In2Al2N3As (Cm)
functional: PET-MAD-S 1.6 (machine-learned potential)
formation energy per atom: -0.51 eV atom⁻¹

Ta4Mo (R-3m), +2.25% uniaxial strain along [11-20], other dimensions held
functional: SevenNet-l3i5 (machine-learned potential)
remark: without LO-TO splitting
highest phonon wavenumber at q = 0 (without LO–TO splitting): 162 cm⁻¹

GaInB2N4 (#121), +0.8% uniaxial strain along [001]
functional: DFT (r2SCAN)
average Poisson strain: -0.247 %

GaAl5Cu2La2 (#38)
functional: DFT (r2SCAN)
density of states within about 0.4 eV of the Fermi energy: 0.292 states/eV per atom
shear modulus (VRH average): 59.16 GPa
Hill Young's modulus E_H: 144.7 GPa
highest phonon frequency at q = 0 for the cell used in the calculation: 332.5 cm⁻¹
ΔE_mix vs. I4mm LaCuGa3 and I4mm LaCuAl3: -22.35 meV per atom
Voigt-Reuss-Hill Poisson ratio ν_VRH: 0.223

CsAuO2 (C2/m)
functional: SevenNet-0+D3(BJ) (machine-learned potential)
lowest optical phonon frequency at Γ (imaginary shown as negative): 39.44 cm⁻¹

AlB2PAs2 (#44), at 10 GPa
functional: r²SCAN50
calculated minimum direct band gap: 4.189 eV

V4Ta2N3 (#12)
functional: PET-OMat-S (machine-learned potential)
B_0: 256 GPa

IrW3O8 (Immm)
functional: TPSS
remark: doubtful: it includes the strain energy of another functional's geometry
ΔE_mix vs. P42/mnm IrO2 and P42/mnm WO2: 17.54 meV per atom

PtLa2 (#140), on the lattice of La2Ni
functional: HSEsol
density of states within about 0.2 eV of the Fermi energy: 0.816 states/eV per atom

gallium(III) antimonide (#166)
functional: PET-OMAD-S (machine-learned potential)
volume: 28.8 Å³/atom

SnPtBaGe2 (#107)
functional: DFT (PBEsol)
volume: 22.9 Å³/atom

ZnMgO2 (#123), 1 + 1 superlattice
functional: LAK
calculated electronic band gap: 2.61 eV
measured: ZnMgO2 (alloy, P63mc): band gap 4.5 eV (film)

Al2Mo3Hf2Ta (#5)
functional: DFT (r2SCAN)
avg. NN distance at the Hf site (14 neighbors): 3.005 angstrom

In3Fe2 (#164)
functional: optB88-vdW
net magnetization: 0.86 Bohr magnetons per atom

Zn3Mg2S3Se2 (#160)
functional: HISS+SOC
calculated minimum direct band gap: 3.272 eV

Bi2MgTe4 (#166), +1.2% shear strain between [0001] and [1-100]
functional: HSE06+D3(BJ)
calculated minimum direct band gap: 0.974 eV
ΔE vs. the undeformed cell: 0.474 meV per atom
shear stress component: 0.429 GPa

Ru2ZrSi2 (#139), on the lattice of ZrNi2Si2
functional: DFT (PBEsol)
density of states within about 0.2 eV of the Fermi energy: 0.650 states/eV per atom
direction-averaged Drude plasma frequency: 6.157 eV
ab-plane unscreened plasma frequency: 5.615 eV
c-axis Drude plasma frequency: 7.118 eV
direction-averaged ρλ: 7.566 10⁻¹⁶ Ω m²
basal-plane ρλ: 8.569 10⁻¹⁶ Ω m²

LiCsGeF6 (#149)
functional: optB88-vdW
remark: without LO-TO splitting
highest phonon wavenumber at q = 0 (without LO–TO splitting): 562 cm⁻¹

GaIn2NaI4 (#10)
functional: WC
hole effective mass m_h* harmonically averaged over directions: 0.256 m_e

AgYS2 (#10)
functional: DFT (r2SCAN)
cell length a: 6.671 angstrom
unit cell dimension b: 4.029 angstrom
lattice parameter c: 6.958 angstrom
ρ_calc: 4.635 g/cm3
mean NN distance: 2.571 angstrom
conventional unit cell angle β: 91.55 degrees

Co2FeLa (#12)
functional: AM05
calculated electronic band gap: 0.00 eV

NiVTa2 (#123)
functional: hybrid DFT (HSE06)
formation energy per atom: -0.09 eV atom⁻¹

Y2CrN (R-3m), +1.5% biaxial strain in the (0001) plane
functional: hybrid DFT (HSE06)
lowest optical phonon frequency at Γ (imaginary shown as negative): 70.83 cm⁻¹

Ca2OTe (P4/nmm)
functional: SCAN
m_e*: 0.36 m_e

Sn4AuNi (#123)
functional: SevenNet-l3i5 (machine-learned potential)
volume: 23.7 Å³/atom

SrCaTi2O6 (Pmc21)
functional: SevenNet-0 (machine-learned potential)
volume: 12.0 Å³/atom

CaAl2C2 (P-3m1)
functional: DFT (PBEsol)
formation energy per atom: -0.25 eV atom⁻¹

AlTa2 (#139)
functional: PET-MAD-S 1.6 (machine-learned potential)
remark: without LO-TO splitting
highest phonon wavenumber at q = 0 (without LO–TO splitting): 287 cm⁻¹

D022 Ni3Ta
functional: DFT (r2SCAN)
lowest optical phonon frequency at Γ (imaginary shown as negative): 164.6 cm⁻¹

BaNb2F6 (P-31m)
functional: DFT (PBEsol)
remark: doubtful: the gap is so narrow that the bands may be inverted
m_e*: 0.15 m_e

Mo2NbTiO6 (#146)
functional: SOGGA
density of states within about 0.2 eV of the Fermi energy: 0.646 states/eV per atom
spin polarization near E_F: -24.39 %
largest on-site spin moment: 1.066 μ_B

ZnCdMg2O4 (#115)
functional: revTPSS
remark: doubtful
hole effective mass m_h* harmonically averaged over directions: 0.679 m_e